Calculated properties

formula, space group, case, expt., theory, result
hexagonal FeIr₃, P6̄m2, -, -, r2SCAN meta-GGA, volume 14 Å³/atom
monoclinic W₄MoO₁₂, C2/m, -, -, r2SCAN meta-GGA, volume 12 Å³/atom
cubic V₄SiSe₄S₄, F4̄3m, -, -, r2SCAN meta-GGA, volume 20 Å³/atom
hexagonal Sr₃CrN₃(0001) surface, P6₃/m, spin-unpolarized, -, r2SCAN meta-GGA, surface energy 0.7 J/m2
hexagonal Zr₅Al₃N(112̄2) surface, P6₃/mcm, -, -, DFT-LDA, surface energy 2.0 J/m2
rhombohedral Y₆MoO₁₂, R3̄, -, -, r2SCAN meta-GGA, formation energy -3.6 eV/atom
orthorhombic Sc₂FeRu₂Rh₃B₂(011) surface, Pbam, -, -, r2SCAN meta-GGA, surface energy 2.6 J/m2
Ti6O, P-31c, (2-1-12) surface, -, r2SCAN meta-GGA, surface energy 2.3 J/m2
orthorhombic YTa₃C₄(010) surface, Cmmm, -, -, r2SCAN meta-GGA, surface energy 1.5 J/m2
rhombohedral RbK₂Cu₃As₂, R3̄m, -, -, r2SCAN meta-GGA, density 4.17 g/cm³; energy above competing phases -15 meV/atom; cohesive energy 2.88 eV/atom
NiV11O18, P1, -, -, r2SCAN+U, volume 10 Å³/atom
beta-trisilicon tetranitride, -, -, "Si3N4 (Fd-3m): band gap = 4.85 eV (powder, soft X-ray emission and absorption)", HSE06 hybrid DFT, calculated least direct gap 6.01 eV
hexagonal CoRu₇, P6̄m2, -, -, r2SCAN meta-GGA, volume 13 Å³/atom
cubic manganese mononitride, F4̄3m, -, -, HSE06 hybrid DFT, calculated band gap 0.0 eV
rosiaite (lead metaantimonate), -, -, -, r2SCAN meta-GGA, shear modulus 48 GPa; Young's modulus 124 GPa
orthorhombic RbAuTe, Pmma, -, -, r2SCAN+rVV10, bulk modulus 19 GPa